DFT results

Task: estimate the DFT-PBE result for SnTi2TaSe8 [P2/m] (at 1 GPa) (remark: doubtful).
Answer: D(E) averaged from about 0.4 eV below to about 0.4 eV above E_F 0.356 states/eV per atom

Q: What does DFT (LDA) give for WMoAl10 [P312] (at 8 GPa)?
A: The D(E) averaged from about 0.4 eV below to about 0.4 eV above E_F is 0.170 states/eV per atom.

Q: What does DFT-PBE give for Co7Nb4Ge6 [Im-3m] (on the lattice of Zr4Co7Ge6)?
A: The D(E) averaged from about 0.4 eV below to about 0.4 eV above E_F is 0.881 states/eV per atom, the near-E_F spin polarization is 11.46 % and the largest on-site spin moment is 0.639 μB.

Q: What does DFT-PBEsol give for molybdenum monophosphide [P63/mmc] (started as P63mc)?
A: The D(E) averaged from about 0.4 eV below to about 0.4 eV above E_F is 0.425 states/eV per atom and the energy relative to the P63/mmc phase is 32.23 meV/atom.

Q: What does DFT-PBE give for BaCu3Ru4O12 [Im-3]?
A: The D(E) averaged from about 0.4 eV below to about 0.4 eV above E_F is 0.746 states/eV per atom, the near-E_F spin polarization is 0.90 % and the largest on-site spin moment is 0.516 μB.

Task: estimate the DFT-PBEsol result for antiperovskite ZnMn3C [Pm-3m] (spins ferromagnetic).
Answer: D(E) averaged from about 0.4 eV below to about 0.4 eV above E_F 0.761 states/eV per atom, near-E_F spin polarization -34.35 % and largest on-site spin moment 2.093 μB
As measured, ZnMn3C (Pm-3m) has an ordered moment of 1.3 μB (powder, for Mn, 295 K, neutron diffraction).

Q: What does DFT-PBEsol give for Nb3CS2 [P-3m1] (at 6 GPa)?
A: The D(E) averaged from about 0.4 eV below to about 0.4 eV above E_F is 0.680 states/eV per atom.

Q: What does RPBE give for Ni4Pd3 [R-3m] (spins ferromagnetic)?
A: The D(E) averaged from about 0.4 eV below to about 0.4 eV above E_F is 1.510 states/eV per atom, the near-E_F spin polarization is -54.01 % and the largest on-site spin moment is 0.808 μB.

Task: estimate the DFT-PBE result for VTaSi4 [P2].
Answer: D(E) averaged from about 0.4 eV below to about 0.4 eV above E_F 0.377 states/eV per atom

Q: What does DFT-PBEsol give for ZrHfAl4C5 [R3m] (+1.2% biaxial strain in the (0001) plane)?
A: The D(E) averaged from about 0.4 eV below to about 0.4 eV above E_F is 0.158 states/eV per atom, the strain energy is 4.909 meV/atom and the average in-plane normal stress (+ tensile, − compressive) is 5.472 GPa.

Task: estimate the LAK result for NbW2RuO8 [Cmmm] (remark: doubtful).
Answer: D(E) averaged from about 0.4 eV below to about 0.4 eV above E_F 0.308 states/eV per atom

Task: estimate the DFT-PBEsol result for TaWCN [Pm] (+4.5% biaxial strain in the (001) plane, other dimensions held).
Answer: D(E) averaged from about 0.4 eV below to about 0.4 eV above E_F 0.347 states/eV per atom, strain energy 102.3 meV/atom and average in-plane normal stress (+ tensile, − compressive) 30.93 GPa

Task: estimate the DFT-PBE result for Hf5N5O2 [C2/m] (+1.6% biaxial strain in the (001) plane, other dimensions held).
Answer: D(E) averaged from about 0.4 eV below to about 0.4 eV above E_F 0.116 states/eV per atom, strain energy 11.07 meV/atom and average in-plane normal stress (+ tensile, − compressive) 9.338 GPa

Q: What does DFT-r2SCAN give for CdI2-type iron diiodide (-4.5% biaxial strain in the (0001) plane)?
A: The D(E) averaged from about 0.4 eV below to about 0.4 eV above E_F is 0.676 states/eV per atom and the largest on-site spin moment is 3.381 μB.
In the lab, unstrained FeI2 (P-3m1) shows an ordered moment of 3.7 μB (for Fe).

Q: What does DFT-PBE give for HfZr2NbO8 [I-4] (-3% uniaxial strain along [001]) (remark: doubtful)?
A: The D(E) averaged from about 0.4 eV below to about 0.4 eV above E_F is 0.326 states/eV per atom.

Q: What does AM05 give for TaNb2N3 [P2/m]?
A: The D(E) averaged from about 0.4 eV below to about 0.4 eV above E_F is 0.445 states/eV per atom.

Q: What does GFN1-xTB (tight binding) give for W3NbS8 [Pmm2] (-1% biaxial strain in the (010) plane)?
A: The D(E) averaged from about 0.4 eV below to about 0.4 eV above E_F is 0.305 states/eV per atom, the strain energy is 2.039 meV/atom and the average in-plane normal stress (+ tensile, − compressive) is -2.162 GPa.

Task: estimate the DFT-r2SCAN result for Cr3Nb2WN6 [Cmmm].
Answer: D(E) averaged from about 0.4 eV below to about 0.4 eV above E_F 0.458 states/eV per atom, near-E_F spin polarization 4.25 % and largest on-site spin moment 2.873 μB

Task: estimate the DFT-PBEsol result for MoW2N3 [R3].
Answer: D(E) averaged from about 0.4 eV below to about 0.4 eV above E_F 0.659 states/eV per atom

Task: estimate the LDA (VWN) result for WRu3O8 [R-3].
Answer: D(E) averaged from about 0.4 eV below to about 0.4 eV above E_F 0.619 states/eV per atom

Task: estimate the DFT-PBEsol result for o-Ni4B3.
Answer: D(E) averaged from about 0.4 eV below to about 0.4 eV above E_F 0.336 states/eV per atom

Task: estimate the DFT-PBE result for VTi2HfO8 [Cmm2] (remark: doubtful).
Answer: D(E) averaged from about 0.4 eV below to about 0.4 eV above E_F 0.249 states/eV per atom and near-E_F spin polarization 91.60 %

Task: estimate the DFT-PBEsol result for Fe2Co6NiSi3 [I4/mmm] (+2% uniaxial strain along [100]).
Answer: D(E) averaged from about 0.4 eV below to about 0.4 eV above E_F 0.904 states/eV per atom, near-E_F spin polarization -44.94 %, largest on-site spin moment 2.702 μB, strain energy 2.672 meV/atom and tension-positive uniaxial stress 4.572 GPa

Q: What does WC give for TaNbCo4 [P-3m1]?
A: The D(E) averaged from about 0.4 eV below to about 0.4 eV above E_F is 1.460 states/eV per atom, the near-E_F spin polarization is -9.46 % and the largest on-site spin moment is 0.806 μB.

Q: What does DFT-PBEsol give for Ti5HfSi6 [Pmmm]?
A: The D(E) averaged from about 0.4 eV below to about 0.4 eV above E_F is 0.588 states/eV per atom.

Task: estimate the DFT-r2SCAN result for triiron carbide [Pnma] (+1.5% biaxial strain in the (100) plane).
Answer: D(E) averaged from about 0.4 eV below to about 0.4 eV above E_F 0.614 states/eV per atom, near-E_F spin polarization -43.57 % and largest on-site spin moment 2.293 μB

Task: estimate the DFT (LDA) result for defect pyrochlore W2CsO6.
Answer: D(E) averaged from about 0.4 eV below to about 0.4 eV above E_F 0.501 states/eV per atom

Task: estimate the DFT-PBE result for AgSbTe2 [P42/mmc].
Answer: D(E) averaged from about 0.4 eV below to about 0.4 eV above E_F 0.463 states/eV per atom and energy relative to the P4/mmm phase 75.95 meV/atom

Task: estimate the DFT (LDA) result for ordered WSe0.25Te1.75 [Pm] (-1.5% biaxial strain in the (001) plane) (remark: doubtful: the average over energy may be far from the value at the Fermi level itself, and can even change the other way).
Answer: D(E) averaged from about 0.4 eV below to about 0.4 eV above E_F 0.268 states/eV per atom

Q: What does DFT-PBEsol give for MoBaP2O8 [C2/m] (-2% uniaxial strain along [001]) (remark: doubtful)?
A: The D(E) averaged from about 0.4 eV below to about 0.4 eV above E_F is 0.239 states/eV per atom and the near-E_F spin polarization is 98.92 %.

Task: estimate the PBE+D3(BJ) result for AlTaSe4 [P-6m2] (at 1 GPa).
Answer: D(E) averaged from about 0.4 eV below to about 0.4 eV above E_F 0.672 states/eV per atom

Task: estimate the rev-vdW-DF2 result for Re2W2SSe7 [P3m1] (on the lattice of W2Sn2SSe7).
Answer: D(E) averaged from about 0.4 eV below to about 0.4 eV above E_F 0.375 states/eV per atom